Simulation summary

## LiMg (P-6m2), on the lattice of LiPt
PBE results
remark: without LO-TO splitting
top zone-centre optical mode: 545 1/cm

## tetragonal PdAuSn (I4/mmm)
PET-OMAD-S (machine-learned potential) results
cell volume per atom: 18.4 A^3/atom

## rhombohedral TiMoN (R3m), at the lattice parameters of TiMoC
PBEsol results
resistivity ρ at 300 K: 31.2 μΩ-cm

## B1 strontium monoselenide
r2SCAN results
cell volume per atom: 30.9 A^3/atom
observed: volume = 30.23 Å³/atom (diffraction)

## tetragonal B<sub>2</sub>AsSb (P-4m2), biaxially strained by +3% in the (100) plane
PBEsol on HSE06 bands + spin-orbit coupling results
electron mobility (directional average, 300 K): 467.3 cm²/Vs
electron mobility (strain-plane average, 300 K): 532.4 cm²/Vs

## α-gallium(III) fluoride
PBEsol results
remark: without LO-TO splitting
top zone-centre optical mode: 639 1/cm

## tetragonal ordered Mg<sub>0.5</sub>Hg<sub>0.5</sub>Se (P-4m2)
HSE06@PBE results
computed band-gap energy: 1.48 eV

## L12 TiPt<sub>3</sub> (Pm-3m)
PBE results
remark: without LO-TO splitting
top zone-centre optical mode: 165 1/cm

## gallium(III) antimonide, at p = 2 GPa
PET-OMAD-S (machine-learned potential) results
remark: without LO-TO splitting
top zone-centre optical mode: 225 1/cm
observed: GaSb (F-43m): highest zone-centre phonon = 226 cm⁻¹ (by Raman scattering, on a bulk sample)

## cubic YRh<sub>3</sub>Al (Pm-3m)
MS2 results
average DOS within approximately ±0.2 eV of the Fermi level: 0.861 states/eV per atom

## K4Cl3F (Pm-3m)
PET-OMAD-S (machine-learned potential) results
remark: doubtful: the cell and its end members may not have kept one structure
mixing energy relative to KCl and KF in the Fm-3m structure: 62.11 meV/atom

## orthorhombic caesium peroxide (Immm), biaxially strained by +1.2% in the (001) plane
HSE06@PBE results
computed band-gap energy: 3.32 eV

## cubic Li<sub>2</sub>AgIn (F-43m)
PET-OMAD-S (machine-learned potential) results
cell volume per atom: 17.0 A^3/atom
observed: volume = 17.74 Å³/atom (diffraction)

## cubic magnesium thioindate (Fd-3m)
PBEsol results
remark: without LO-TO splitting
top zone-centre optical mode: 346 1/cm

## gamma-molybdenum monocarbide
PBE results
cell volume per atom: 10.4 A^3/atom

## NbC (P-6m2)
r2SCAN results
cell volume per atom: 11.6 A^3/atom
observed: NbC (Fm-3m): volume = 11.16 Å³/atom (diffraction)